DFT results

PET-OMat-S (machine-learned potential) run on orthorhombic Ni2In in Pnma finished: V/N = 14 Å³/atom [observed: Ni2In (P63/mmc): volume = 12.97 Å³/atom (diffraction)]
hybrid DFT (HSE06) run on tetragonal ordered Au3In0.5Al0.5 in P4/mmm finished: V/N = 18 Å³/atom